HSE06@PBE run on low cristobalite (SiO₂), (001) facet, 10.6 Å slab finished: calculated minimum vertical band gap = 5.672 eV; vs experimental value: bulk SiO2 (P42/mnm): optical gap 8.75 eV (single crystal, 290 K, optical absorption threshold)
LDA run on GeC [#194], 2D slab, 1-layer finished: calculated minimum vertical band gap = 2.062 eV
PBE run on KScBr₄ (010) surface [#65], 5.3 Å slab finished: calculated minimum vertical band gap = 2.698 eV
HSE06 run on bct C [#139] finished: calculated minimum vertical band gap = 5.975 eV; vs experimental value: C (Fd-3m): smallest direct gap 7.3 eV (ultraviolet reflectance with Kramers-Kronig analysis)